Computed values

Calculations on a gallium substitutional on aluminum (GaAl) (next to 3 Ni and 3 Pd) in Al$_{2}$Ni$_{3}$PdZr$_{2}$ (space group P3m1) (1/8 substitution) with r2SCAN yield a density of states within about 0.4 eV of the Fermi level of 0.572 states/eV per atom.
With LDA, we obtain for neutral interstitial nitrogen (N$_{\mathrm{i}}$) in hexagonal NNi$_{3}$ (24-site supercell) a density of states within about 0.4 eV of the Fermi level of 0.608 states/eV per atom.
With LDA, we obtain for Ag$_{2}$AlCuSn (space group Fmm2) a density of states within about 0.4 eV of the Fermi level of 0.382 states/eV per atom.
With LDA, we obtain for Nb substituting for Mo in MoCu (space group P4/mmm) (1 in 16) a density of states within about 0.4 eV of the Fermi level of 0.678 states/eV per atom.
Calculations on a neutral vacancy on the rhodium sublattice (VRh) in BLa$_{2}$Pd$_{4}$Rh$_{2}$ (space group P4/mmm) (36-site supercell) with EV93 yield a density of states within about 0.4 eV of the Fermi level of 0.192 states/eV per atom.
Calculations on W substituting for Ta in TaPtZn2 (space group P4mm) (1 in 8) with rev-vdW-DF2 yield a density of states within about 0.4 eV of the Fermi level of 0.338 states/eV per atom.
With r²SCAN+rVV10, we obtain for an aluminum substitutional on indium (AlIn) in Co$_{2}$InY (space group Pmma) (1/8 substitution) a density of states within about 0.4 eV of the Fermi level of 0.699 states/eV per atom, a spin polarisation near the Fermi level of -33.49 %, a net spin moment of the cell of 25.98 μB and a largest spin moment on one atom of 1.901 μB.
Calculations on a neutral aluminum-on-arsenic antisite (AlAs) (next to 1 Al and 3 Ga) in AlAs$_{2}$Ga$_{3}$N$_{2}$ (space group Pm) (32-site supercell) with HSE06 yield a density of states within about 0.4 eV of the Fermi level of 0.098 states/eV per atom.
With r2SCAN, we obtain for a neutral vacancy on the barium sublattice (VBa) in Au$_{3}$Ba$_{2}$Ga$_{4}$In (space group P-4m2) (30-site supercell) a density of states within about 0.4 eV of the Fermi level of 0.484 states/eV per atom.
With HSE06, we obtain for a neutral Sc vacancy (next to 2 Al, 4 In and 6 Sc) in Sc5In2Al (space group I4/mmm) (32-atom cell) a density of states within about 0.4 eV of the Fermi level of 0.711 states/eV per atom.
Calculations on a neutral palladium-on-gallium antisite (PdGa) in GaPdY$_{2}$ (space group Fm-3m) (32-site supercell) with HISS yield a density of states within about 0.4 eV of the Fermi level of 0.435 states/eV per atom.
With PBEsol, we obtain for a neutral tungsten-on-tantalum antisite (WTa) (site 1 of 3) in Ta$_{5}$W$_{3}$ (space group P4/mmm) (32-site supercell) a density of states within about 0.4 eV of the Fermi level of 0.843 states/eV per atom.
With r²SCAN+rVV10, we obtain for Cr substituting for Al in Ti5Al2C3 (space group R-3m) (1 in 8) a density of states within about 0.4 eV of the Fermi level of 0.395 states/eV per atom, a spin polarisation near the Fermi level of 1.58 %, a net spin moment of the cell of 3.771 μB and a largest spin moment on one atom of 3.722 μB.
With r²SCAN+D3(BJ)-ATM, we obtain for a silicon substitutional on titanium (SiTi) in rock-salt NTi (space group Fm-3m) (1/27 substitution) a density of states within about 0.4 eV of the Fermi level of 0.387 states/eV per atom.
With optPBE-vdW, we obtain for PtS$_{4}$Sn$_{2}$Te$_{4}$Ti (space group Cm) a density of states within about 0.4 eV of the Fermi level of 0.338 states/eV per atom and an energy of mixing from SnPtS2Te2 and SnTiS2Te2 in the Imm2 structure of -1.853 meV/atom.
Calculations on a neutral hafnium-on-molybdenum antisite (HfMo) in HfMoSb (space group I4/mmm) (30-site supercell) with r2SCAN yield a density of states within about 0.4 eV of the Fermi level of 0.338 states/eV per atom.
Calculations on MoPd$_{2}$Pt$_{2}$W (space group Pmm2) with r2SCAN yield a density of states within about 0.4 eV of the Fermi level of 0.560 states/eV per atom and an energy of mixing from MoWPt4 and MoWPd4 in the Pmmn structure of -24.91 meV/atom.
Calculations on a neutral calcium-on-platinum antisite (CaPt) in CaMg$_{2}$Pt (space group Pnma) (32-site supercell) with LAK yield a density of states within about 0.4 eV of the Fermi level of 0.475 states/eV per atom.
Calculations on Zn substituting for Ag (next to 2 Ag, 6 Ca and 1 Sr) in SrCa3Ag4 (space group Pmm2) (1 in 16) with r2SCAN yield a density of states within about 0.4 eV of the Fermi level of 0.547 states/eV per atom.
In the lab, GeMn3 (P63/mmc) shows an ordered moment of 2.2 μB (hexagonal, breathing kagome, for Mn, 10 K, polarized neutron diffraction). Calculations on D019 GeMn$_{3}$ with r2SCAN yield a density of states within about 0.4 eV of the Fermi level of 0.694 states/eV per atom, a spin polarisation near the Fermi level of -28.21 % and a largest spin moment on one atom of 3.544 μB.
Calculations on an indium substitutional on aluminum (InAl) in Al$_{3}$Ca$_{2}$Mg (space group R-3m) (1/24 substitution) with HSE06 yield a density of states within about 0.4 eV of the Fermi level of 0.447 states/eV per atom.
With PBEsol, we obtain for neutral hydrogen in an interstitial position (H$_{\mathrm{i}}$) in Ca$_{6}$MoO$_{8}$ (space group Fm-3m) (30-site supercell) (remark: doubtful) a density of states within about 0.4 eV of the Fermi level of 0.190 states/eV per atom, a spin polarisation near the Fermi level of 96.83 %, a net spin moment of the cell of 5 μB and a largest spin moment on one atom of 1.471 μB.
Calculations on a neutral copper-on-silver antisite (CuAg) (4-fold site) in Ag$_{3}$Al$_{4}$CuLa$_{2}$ (space group P-4m2) (40-site supercell) with PBEsol yield a density of states within about 0.4 eV of the Fermi level of 0.653 states/eV per atom.
Calculations on a neutral vacancy on the titanium sublattice (VTi) (site 3 of 4) in BiInTi$_{6}$ (space group Amm2) (32-site supercell) with HSE06 yield a density of states within about 0.4 eV of the Fermi level of 0.776 states/eV per atom.